Calculated properties

PET-OMat-S (machine-learned potential) predicts that As1 In3 P1 Sb1 in P3m1 has a bulk modulus B of 44 GPa.
SevenNet-0 (machine-learned potential) predicts that P6 Sn1 Ti5 in C2/m has a formation enthalpy of -1.0 eV atom⁻¹.
DFT-PBEsol predicts that Bi1 Fe6 Ga1 in P-6m2 (ferromagnetic configuration) has a formation enthalpy of 0.2 eV atom⁻¹.
DFT (LDA) gives tetragonal germanium disulphide in I-42d ((110)-plane biaxial strain: -0.5%) a mean atomic volume of 22 Å3/atom. In the lab, unstrained GeS2 (I-42d) shows a volume of 22.88 Å³/atom (diffraction).
HSE06@PBE gives Li2ZrSeO6 in R3 a computed bandgap of 4.1 eV.
HSE06@PBE gives Ga1 In1 S1 Se1 in P-6m2 (-3% uniaxial deformation along [0001], cell otherwise fixed) a computed bandgap of 1.2 eV.
DFT-PBEsol gives Pt5NiGe3Si in Amm2 (+1.5% shear strain between [010] and [100]) a D(E) averaged from about 0.2 eV below to about 0.2 eV above EF of 0.407 states/eV per atom, an elastic strain energy of 0.672 meV/atom and a shear stress τ of 0.936 GPa.
DFT-PBE predicts that GaSb in P63mc (on the lattice of InSb) has a VRH shear modulus G of 20.06 GPa, a polycrystalline Young's modulus (Hill) of 41.28 GPa, a C11 of 43.35 GPa, a C12 of 2.18 GPa, a C13 of -1.37 GPa and a C33 of 45.89 GPa. In experiments on unstrained GaSb (F-43m), the Young's modulus is 85 GPa (polycrystal, 298 K). In experiments on unstrained GaSb (phase not stated), the shear modulus is 34.2 GPa (isotropic average).
PBE+D3(BJ) predicts that alpha-caesium lead chloride has a VRH shear modulus G of 10.48 GPa, a polycrystalline Young's modulus (Hill) of 27.44 GPa, a C11 of 56.89 GPa, a C12 of 7.57 GPa and a C44 of 5.40 GPa. In experiments on CsPbCl3 (Pm-3m), the shear modulus is 5.67 GPa (cubic perovskite, 323 K, Hill average of single-crystal constants, pulse ultrasonic elastic constants) and the C44 is 5.04 GPa (by ultrasound).
DFT-PBEsol gives Al1 Ca4 Ga3 H4 Si4 in P3m1 a lowest ω_opt(Γ) (< 0 if imaginary) of 90.53 1/cm.
MACE-MPA-0 (machine-learned potential) predicts that As1 P1 Ta2 in Imm2 (+4.5% uniaxial deformation along [010], cell otherwise fixed) has an elastic strain energy of 34.57 meV/atom and a uniaxial stress σ (positive in tension) of 14.54 GPa.
SCAN gives CoPtCu2 in P4mm (remark: doubtful: it includes the strain energy of another functional's geometry) a formation enthalpy of -0.1 eV atom⁻¹.
DFT-PBEsol predicts that rhombohedral perovskite BiAlO3 has a formation enthalpy of -2.2 eV atom⁻¹.
r2SCAN+D3(BJ) predicts that Hf3 S1 Se5 in R3 ((0001)-plane biaxial strain: -1%) has an a of 6.382 angstrom, a unit-cell parameter c of 18.57 angstrom, a crystal density of 7.317 g cm⁻³, a nearest-neighbor distance averaged over all atoms of 2.596 angstrom, a minimum first-shell distance around S of 2.525 angstrom and a longest center-to-vertex distance in the S coordination polyhedron of 2.525 angstrom.
DFT-PBE gives O9 Re1 Te1 W1 in P3m1 (remark: doubtful: it includes the strain energy of another functional's geometry) a formation enthalpy of -1.4 eV atom⁻¹.
PET-OMAD-S (machine-learned potential) gives B2 TiRu ((001)-plane biaxial strain: -1.6%) (remark: without LO-TO splitting) a top zone-centre optical mode of 229 1/cm.